Computed values

rhombohedral CrCl3 by DFT (LDA) -> maximum site-projected spin moment 2.693 μ_B [lab value: ordered moment = 2.86 μB (single crystal, for Cr, 5.5 K, single-crystal neutron diffraction)]
CrReO4 in P-43m by r2SCAN+rVV10 -> maximum site-projected spin moment 3.231 μ_B [lab value: CrReO4 (C2/m): ordered moment = 1.91 μB (for Cr, 2 K, neutron powder diffraction)]
Cs2LiCoF6 in R-3m by PBE+U -> maximum site-projected spin moment 3.251 μ_B
GeIn3SbSe7 in P3m1, neutral Ge on the In site (site 2 of 3), 36 atoms/cell by TPSS -> maximum site-projected spin moment 0.136 μ_B
FeGaCl6 in R3 by DFT (LDA) (remark: doubtful: the run may have ended in a false, metastable or unconverged electronic or spin state) -> maximum site-projected spin moment 0.922 μ_B
MgCr2S4 in Fd-3m by DFT (PBEsol) -> maximum site-projected spin moment 2.886 μ_B
YInV2O8 in I-4, neutral vanadium vacancy (site 2 of 2), 24 atoms/cell by DFT (r2SCAN) (remark: doubtful) -> maximum site-projected spin moment 0.901 μ_B
SnSi4C5 in Cm, neutral Si vacancy (site 3 of 4), 30 atoms/cell by DFT (r2SCAN) -> maximum site-projected spin moment 0.392 μ_B
2H-SiC, neutral C vacancy, 36 atoms/cell by PBE+D3(BJ) -> maximum site-projected spin moment 0.512 μ_B
ScGe2SbTe5 in P3m1, neutral Sb vacancy, 36-atom cell by r2SCAN+rVV10 -> maximum site-projected spin moment 0.076 μ_B
FeCo2Ni in P4/mmm by DFT (PBEsol) -> maximum site-projected spin moment 2.630 μ_B, polycrystalline shear modulus in the Voigt-Reuss-Hill approximation 103.8 GPa, VRH-averaged elastic modulus E 269.7 GPa, C11 299.8 GPa, C12 193.3 GPa, C13 185.7 GPa
CrTaO4 in Cmmm, -3% (001) epitaxial strain, {001} in tetragonal indexing by DFT (PBEsol) -> maximum site-projected spin moment 2.743 μ_B
MnBi2S2Te2 in R3m, sheet, 2 layers by DFT (LDA) -> maximum site-projected spin moment 4.606 μ_B
CuCrBr4 in P2/m, sheet, 2 layers by hybrid DFT (HSE06) -> maximum site-projected spin moment 2.992 μ_B
GaAl2As3 in P3m1, substitutional Mg on the Ga site, 1 out of 4 by hybrid DFT (HSE06) (remark: doubtful) -> maximum site-projected spin moment 0.000 μ_B
CoS2 in Pa-3, (001) surface, 5.4 Å film by HSEsol -> maximum site-projected spin moment 0.983 μ_B
LiCrS2 in C2/m by DFT (r2SCAN) -> maximum site-projected spin moment 2.742 μ_B [lab value: LiCrS2 (P-3m1): ordered moment = 2.26 μB (for Cr, powder neutron diffraction)]
wurtzite BP in P63mc, neutral interstitial H, 72 atoms/cell by DFT (r2SCAN) -> maximum site-projected spin moment 0.184 μ_B
HfVO4 in Pmn21 by DFT (r2SCAN) -> maximum site-projected spin moment 1.053 μ_B
Ni2SbPS6 in P31m, isolated sheet, 2-layer stack by DFT (LDA) -> maximum site-projected spin moment 0.004 μ_B
LiCoF4 in P21/c, (010) slab, 7.2 Å thick layer by PBE+U (remark: not the ground state) -> maximum site-projected spin moment 3.262 μ_B
Ba3SnTi2O9 in Cmm2, neutral Ba vacancy (site 2 of 2), 30 atoms/cell by DFT (PBE) -> maximum site-projected spin moment 0.001 μ_B
HfTaTiRuO8 in P-1 by hybrid DFT (HSE06) -> maximum site-projected spin moment 0.856 μ_B
CdCoC2O6 in R-3 by DFT (PBE) -> maximum site-projected spin moment 2.621 μ_B, alloy formation enthalpy from the R-3c parent compounds CdCO3 and CoCO3 1.480 meV per atom